Task: estimate the HSE06+D3 result for SbOCl (space group #12).
Answer: V/N 20.9 Å^3/atom
As measured, SbOCl (P21/c) has a volume of 22.66 Å³/atom (diffraction).

Q: What does r²SCAN give for BaIrPtAs2 (space group #119)?
A: The V/N is 21.7 Å^3/atom.

Task: estimate the r²SCAN result for CsGaS2-mC16.
Answer: V/N 31.6 Å^3/atom
Experimentally, it has a volume of 30.83 Å³/atom (diffraction).

Task: estimate the r²SCAN+rVV10 result for SrPdAs2 (space group #63).
Answer: V/N 23.9 Å^3/atom

Q: What does PBE give for CuPtTe3 (space group #160)?
A: The V/N is 26.2 Å^3/atom.

Q: What does r²SCAN+rVV10 give for Bi2Br3Cl3 (space group P3)?
A: The V/N is 29.1 Å^3/atom.

Q: What does PBE0 give for Mg2ZnTeO6 (space group #1)?
A: The V/N is 11.1 Å^3/atom.

Q: What does r²SCAN give for CsAsF4 (space group P21)?
A: The V/N is 20.1 Å^3/atom.
Experiment gives it a volume of 21.10 Å³/atom (diffraction).

Task: estimate the r²SCAN+rVV10 result for Ca2BCF3 (space group #127).
Answer: V/N 12.2 Å^3/atom

Q: What does r²SCAN+rVV10 give for Y2NiTe6 (space group #38)?
A: The V/N is 27.3 Å^3/atom.

Q: What does r²SCAN give for Sc2NH (space group #166)?
A: The V/N is 11.7 Å^3/atom.

Q: What does r²SCAN give for SmCuO3 (space group #167)?
A: The V/N is 10.9 Å^3/atom.